Computed values

formula; symmetry; case; measured; functional; calculated minimum direct band gap [eV]
half-Heusler YPtSb; -; on the r2SCAN structure; band gap = 0.16 eV (high-temperature resistivity); PBE0; 1.38
NiWO4; P2/c; -; NiWO4 (P2/c): smallest direct gap = 3.0 eV (nanostructure, UV-Vis-NIR absorbance); PBEsol; 1.05
orthorhombic cesium cadmium tin selenide (Cs₂CdSn₃Se₈); P2₁2₁2₁; -; band gap = 2.16 eV (orthorhombic); BEEF-vdW; 1.30
orthoferrite YbFeO₃; Pnma; -; optical gap = 2.1 eV (orthorhombic); HSEsol; 3.54
tetragonal Pb₄Ga₄GeS₁₂; P4̄2₁c; -; band gap = 2.35 eV (optical spectrum); revTPSS; 2.40
cubic lithium zinc phosphide (LiZnP); F4̄3m; -; -; vdW-DF-cx; 1.59
defect chalcopyrite HgIn₂Se₄; -; -; band gap = 1.58 eV (experimental column of Table 2); PBEsol; 0.52
double perovskite Ba₂GdNbO₆; I4/m; -; -; HSE06; 4.61